Calculated properties

According to DFT-HSE06, Sn2Si7C (#160) has an electronic density of states near the Fermi level (within about 0.2 eV) of 0.045 states/eV per atom.

According to MS-PBEl, iron disilicide (#225) (under biaxial strain of +3.6% in the (001) plane) has a volume of 13 Å3/atom. When unstrained FeSi2 (P4/mmm) is measured, the volume is 12.88 Å³/atom (diffraction).

According to DFT-r2SCAN, Mg2CdHgSe4 (#82) has a volume of 28 Å3/atom.

According to DFT-PBEsol, TiZr2Mo (#225) has a volume of 19 Å3/atom.